DFT results

* Nd1 O3 Sc1 (No. 62): PBEsol volume per atom 12.7 Å³/atom; vs experiment: volume = 12.91 Å³/atom (diffraction)